Formula	Symmetry	Case	Theory	Result	experimental value
ordered In₀.₈Al₀.₂P₀.₆As₀.₄	Cm	neutral phosphorus vacancy (next to 1 Al and 3 In), 30 atoms per supercell	r2SCANh+D4	largest on-site spin moment 0.089 Bohr magnetons	-
CoPdNi	P3m1	-	GGA-PBEsol	bulk modulus 216 GPa	-
(010)-oriented NbVC surface	P2₁/m	d_slab = 7.5 Å	GGA-PBEsol	work function φ 3.5 eV	-
Hg2Zn3S4Se	Cm	-	HSE06@PBE	calculated largest energy gap near the Fermi level 1.507 eV; calculated electronic gap between occupied and empty levels 1.507 eV	-
Co2Cu2In3Al3	Pm	-	DFT-LDA	electronic density of states near the Fermi level (within about 0.4 eV) 0.380 states/eV per atom	-
ordered Sn₀.₅Ge₀.₅	R3̄m	manganese on the tin site, 1/14 substitution	MACE-MPA-0 (machine-learned potential)	substitutional energy 1.2 eV	-
α-CsCl	Pm3̄m	-	PET-OMAD-S (machine-learned potential)	GH 10.53 GPa; Young's modulus (Voigt–Reuss–Hill average) 26.44 GPa; C11 36.80 GPa; C12 8.64 GPa; C44 8.65 GPa; Poisson's ratio (Voigt–Reuss–Hill average) 0.256	shear modulus = 9.91 GPa (CsCl type, 293 K, Hill average from single-crystal constants, ultrasonic pulse), Young's modulus = 25 GPa, C11 = 36.44 GPa (single crystal, 298 K), C12 = 9.2 GPa (single crystal, 293 K, ultrasonic), C44 = 8.04 GPa (CsCl type, single crystal, 298 K), Poisson's ratio = 0.264 (isotropic value compiled from measured elastic data)
PbFCl-type BaFI	-	-	PET-MAD-S 1.6 (machine-learned potential)	ΔHf -3.3 eV atom⁻¹	-